Simulation summary

Q: What does HSE06 give for Rb₃Ac₂AuS₄ (No. 10)?
A: The calculated band-gap energy is 0.65 eV.

In the lab, NiGa2O4 (alloy, Fd-3m) shows a band gap of 3.8 eV (film, spectroscopic ellipsometry).
Q: What does r2SCAN+U give for inverse spinel NiGa₂O₄ (No. 91)?
A: The calculated band-gap energy is 2.58 eV.

When Ag (Fm-3m) is measured, the band gap is 0 eV (a metal, no gap).
Q: What does r2SCAN+rVV10 give for Ag (No. 47) (spin-paired calculation)?
A: The calculated band-gap energy is 0.00 eV.

Q: What does HSEsol give for TlIn₁₆Se₇S₁₆ (No. 25) (spin-paired calculation)?
A: The calculated band-gap energy is 1.01 eV.

Task: estimate the HSE06 result for double perovskite Ca₂AlTaO₆.
Answer: calculated band-gap energy 5.87 eV

Q: What does HSE06 give for Li3TlF6 (P21/c)?
A: The calculated band-gap energy is 5.42 eV.

Task: estimate the HSE06 result for Ho7FeI12 (R-3) (remark: 4f levels left out).
Answer: calculated band-gap energy 0.52 eV

Task: estimate the r2SCANh result for PtGe23N32 (R-3m).
Answer: calculated band-gap energy 3.22 eV

Task: estimate the HSE06 result for MnHfN₂ (No. 33).
Answer: calculated band-gap energy 2.53 eV

Task: estimate the HSE06 result for Be₅TiN₄ (No. 160).
Answer: calculated band-gap energy 1.85 eV

Task: estimate the HSE06 result for Y₂BiInO₇ (No. 2).
Answer: calculated band-gap energy 2.90 eV

Task: estimate the r2SCAN result for CsGa₄O(OH)₃F₈ (No. 6).
Answer: calculated band-gap energy 4.28 eV

Q: What does HSE06 give for Li2UMo2O10 (P-1)?
A: The calculated band-gap energy is 4.62 eV.

Q: What does HSE06 give for CrNb₄V₂SiO₂₀ (No. 6)?
A: The calculated band-gap energy is 2.80 eV.

Task: estimate the HSE06 result for CsKSe₂ (No. 26).
Answer: calculated band-gap energy 2.18 eV

Task: estimate the G0W0 with spin-orbit coupling result for Y₂Zr₅O₁₂S (No. 11).
Answer: calculated band-gap energy 5.17 eV

Task: estimate the r2SCANh result for NdSmO₂Br₂ (No. 51) (remark: 4f levels left out).
Answer: calculated band-gap energy 5.68 eV

Q: What does DD-r2SCANH give for MgBeS₂ (No. 122)?
A: The calculated band-gap energy is 5.00 eV.

Q: What does HSE06+D3 give for Al₂GeTe (No. 122)?
A: The calculated band-gap energy is 1.56 eV.

Q: What does HSE06 give for Hf₉W₄Se (No. 194)?
A: The calculated band-gap energy is 0.00 eV.

Q: What does r2SCANh give for BiCu₂₄As₇S₃₂ (No. 8)?
A: The calculated band-gap energy is 0.44 eV.

Q: What does r2SCAN give for CsNb₃₀C₁₇O₆ (No. 12)?
A: The calculated band-gap energy is 0.00 eV.

Task: estimate the r2SCANh result for Ag16Cd7PdGe8S32 (P1).
Answer: calculated band-gap energy 1.15 eV

Task: estimate the HSE06 result for ThP₂O₇ (No. 29).
Answer: calculated band-gap energy 7.21 eV